First-principles data

crystal	symmetry	system	experiment	functional	remark	result
Tm2Mn3Zn3Sn3	Amm2	-	-	PBE	-	energy of formation -0.08 eV per atom
zirconium tin titanium oxide (Zr₂SnTiO₈)	I4̄2m, No. 121	-	-	PBE	-	lattice constant a 5.068 Å; lattice constant c 10.61 Å; density 5.815 g/cm³; mean distance to the nearest neighbour 1.989 Å
TiGeO4	Cmmm	at 5 GPa	-	rigid-ion Morse (force field)	-	volume 9.7 Å³ per atom
Mg3SeTe2	Imm2	+2.25% biaxial strain in the (010) plane	-	LAK	-	volume 32.6 Å³ per atom
gallium aluminum oxide (GaAl₃O₆)	Cm, No. 8	+2% axial strain along [100] at fixed cross-section	-	PBE	-	mean distance to the nearest neighbour 1.819 Å; shortest distance from O to its first shell of neighbours 1.779 Å; longest distance from O to its first shell of neighbours 2.091 Å
niobium tungsten sulfide (NbW₃S₈)	P6̄m2, No. 187	ε_biax = -3% in the (0001) plane	-	LDA	-	volume 16.3 Å³ per atom
double perovskite MoMnBa₂O₆	-	-	a = 8.163 Å (1.5 K, high-resolution neutron powder diffraction)	r²SCAN	-	density 6.314 g/cm³; mean distance to the nearest neighbour 2.147 Å; lattice constant a 8.187 Å; mean distance from the Mn site to its 6 nearest neighbours 2.163 Å
tungsten platinum telluride (WPtTe₄)	P2/m, No. 10	-	-	r2SCAN+rVV10	-	mean distance from the Te site to its 3 nearest neighbours 2.716 Å
HfZrTi2Se8	Amm2	-	-	PBEsol	doubtful	density of states within about 0.4 eV of the Fermi level 0.340 states/eV per atom
CdLi₂SiSe₄	I4̄, No. 82	ε_biax = +2.4% in the (001) plane	-	PBEsol	-	lattice constant a 6.053 Å; lattice constant c 10.61 Å; density 4.016 g/cm³; mean distance to the nearest neighbour 2.407 Å; shortest distance from Se to its first shell of neighbours 2.289 Å; longest distance from Se to its first shell of neighbours 2.664 Å
Y3Au3Sb4	I-43d	+1.2% biaxial strain in the (001) plane	-	PBEsol	-	hole mass (harmonic mean over directions) 0.882 m_e; energy relative to the unstrained cell 3.208 meV/atom; mean in-plane stress, positive in tension 1.811 GPa
Ge₂CO₂	-	nanosheet, +1.5% in-plane biaxial strain	-	PBEsol	-	lowest optical phonon at the zone centre (negative if imaginary) 170.8 cm⁻¹
PbSnNb2O6	P4/mmm	+1.6% biaxial strain in the (100) plane	-	LAK	-	density of states within about 0.2 eV of the Fermi level 0.425 states/eV per atom
VWSe₂Te₂	P6̄m2, No. 187	spin-polarized, FM	-	PBEsol	-	largest spin moment on one atom 0.726 μB
tungsten molybdenum rhenium sulfide (WMo₂ReS₈)	Pmm2, No. 25	+0.75% [001] uniaxial strain	-	optB88-vdW	-	computed band gap 0.00 eV
platinum iridium silicide (Pt₃IrSi₄)	Cm, No. 8	-1.5% [001] uniaxial strain	-	SCAN	-	density of states within about 0.4 eV of the Fermi level 0.210 states/eV per atom
La2SSe2	P-6m2	-1.5% biaxial strain in the (10-10) plane	-	PBE+D4	-	volume 33.9 Å³ per atom
layered hexagonal AlN	P6₃/mmc, No. 194	-	-	r²SCAN	-	energy relative to the wurtzite structure 111.1 meV/atom
BP	P6₃/mmc, No. 194	-	BP (F-43m): smallest direct gap 4.25 eV (film, photo- and electroreflectance)	GFN1-xTB (tight binding)	-	computed smallest direct gap 0.364 eV
Ag-In compound AgIn	P4/mmm, No. 123	ε_biax = +2.4% in the (001) plane	-	LDA	doubtful	energy relative to the unstrained cell 7.623 meV/atom
rock-salt SrSe	-	-	-	revPBE	-	hole mass (harmonic mean over directions) 0.432 m_e
ilmenite-type MgSiO₃	-	-	bulk modulus 210 GPa (ilmenite)	r²SCAN	-	bulk modulus 212 GPa
KBaFeO3	Cmce	-	-	r²SCAN	-	largest spin moment on one atom 3.840 μB
Ga₃Sc₄BN₈	Pm, No. 6	-	-	PBE	-	hole mass (harmonic mean over directions) 1.268 m_e
lead zirconium titanium oxide (Pb₂ZrTiO₆)	Pmm2, No. 25	-	-	PBEsol	-	computed band gap 2.42 eV
indium gallium oxide (In₃GaO₆)	R3̄, No. 148	R3̄ ordering, 50% unlike pairs	-	MACE-MPA-0 (machine-learned potential)	-	energy of formation -1.76 eV per atom
BAl5As6	Pmm2	-	-	PBEsol	-	energy of formation -0.28 eV per atom
mercury magnesium sulfide (HgMg₃S₄)	Cm, No. 8	-	-	TASK	-	computed smallest direct gap 2.880 eV
Zr₂S₃Se	P3m1, No. 156	-	-	PET-OMat-S+D3(BJ) (machine-learned potential)	-	bulk modulus 40 GPa
Bi2SeTe2	-	sheet	-	HSE06	-	ionization potential 5.93 eV
chromium tungsten molybdenum nitride (Cr₂WMoN₄)	P3m1, No. 156	-	-	MS2	-	density of states within about 0.4 eV of the Fermi level 0.586 states/eV per atom
Nb2CN	P4/mmm	-	-	PBE	-	elastic Debye temperature 700.8 K